First-principles data

Sr3Y2PuN6 (C2/m); r²SCAN; net spin moment 0.17 Bohr magnetons per atom
Li4UPu3Se8 (R-3m); r²SCAN; net spin moment 1.12 Bohr magnetons per atom
Mn3Sn3Te2O16 (Cm); r2SCAN+U; net spin moment 0.21 Bohr magnetons per atom
Rb3Pb2NiF9 (P-3m1); r2SCAN+U; net spin moment 0.00 Bohr magnetons per atom
Zr2Fe (I4/mcm); r²SCAN; net spin moment 0.52 Bohr magnetons per atom
MnAlCl5 (C2/c); r2SCAN+U+rVV10; net spin moment 0.00 Bohr magnetons per atom
Ca2La (C2/m); r²SCAN; net spin moment 0.00 Bohr magnetons per atom
Ra2ScPuO6 (Fm-3m); r2SCAN+U; net spin moment 0.00 Bohr magnetons per atom
Gd2Ni7 (R-3m); r²SCAN; net spin moment 1.39 Bohr magnetons per atom [expt.: Gd2Ni7 (phase not stated): saturation moment per atom = 1.406 μB]
Fe4CoIr7 (P-3m1); r²SCAN; net spin moment 0.00 Bohr magnetons per atom
ThCr2Si2-type TlCo2S2; r²SCAN; net spin moment 0.00 Bohr magnetons per atom [expt.: net moment = 0.328 μB/atom (from the saturation magnetisation)]
Ca6TaO8 (Fm-3m); r²SCAN; net spin moment 0.02 Bohr magnetons per atom